First-principles data

orthorhombic LuSc2In2N5 (No. 44) by DFT (r2SCAN) => mh* (harmonic average over directions) 0.475 m_e
tetragonal Pd2CuZn5 (No. 139) by MACE-MPA-0 (machine-learned potential) => C44 65.42 GPa, Voigt-Reuss-Hill Poisson ratio ν_VRH 0.344, polycrystalline longitudinal elastic wave velocity vl 4.328 km/s, aggregate shear-wave velocity VS 2.111 km/s, elastic Debye temperature θD 292.5 K
cubic Na3AgCl3Br (No. 221) by r2SCAN+D3(BJ)-ATM => electron band mass 0.35 m_e
hexagonal CuCNO (No. 186) by DFT-PBEsol (remark: doubtful: two programs disagree under PBEsol) => lowest ω_opt(Γ) (< 0 if imaginary) -86.02 cm^-1
cubic Na3Sb, biaxial ε∥ = +1.5%, (001) plane by DFT (r2SCAN) => volume per atom 26.0 Å³/atom [measured: unstrained Na3Sb (P63/mmc): volume 29.48 Å³/atom (diffraction)]
orthorhombic KH2I (No. 59) by r2SCAN+D3(BJ) (remark: doubtful) => electron band mass 0.45 m_e
triclinic Zr2Ta3Nb3O12 (No. 1) by AM05 (remark: doubtful: it includes the strain energy of another functional's geometry) => mixing enthalpy with respect to R-3 ZrNb3O6 and R-3 ZrTa3O6 -3.878 meV per atom
orthorhombic ordered InP0.75Sb0.25 (No. 38) by SOGGA => bulk modulus 60 GPa
L21 MgNi2Sb by DFT (r2SCAN) => cell length a 6.111 Å, density 7.669 g/cm³, average nearest-neighbor distance 2.646 Å [measured: a = 6.05 Å (L2_1)]
hexagonal Sc2GeS (No. 194) by MACE-MPA-0 (machine-learned potential) => bulk modulus 69 GPa
monoclinic AgTaNb2W4 (No. 12) by PET-OMat-S (machine-learned potential) => volume per atom 17.0 Å³/atom
tetragonal K2NiCl4 (No. 123) by DFT (r2SCAN) => volume per atom 28.4 Å³/atom
rhombohedral Zn2TiPbO6 (No. 146) by WC (remark: doubtful: it includes the strain energy of another functional's geometry) => formation energy -1.74 eV per atom
rhombohedral Sr2SI2 (No. 166) by rVV10 => electron band mass 0.83 m_e
rhombohedral ordered Sn0.5Si0.125Ge0.375 (No. 160) by DFT-PBEsol => formation energy 0.10 eV per atom
tetragonal K2NaLuF6 (No. 87) by DFT-PBEsol => lowest ω_opt(Γ) (< 0 if imaginary) -47.99 cm^-1, average electronic part of the relative permittivity 2.081, static refractive index n(0) averaged over directions 1.443, birefringence (ne − no) 0.007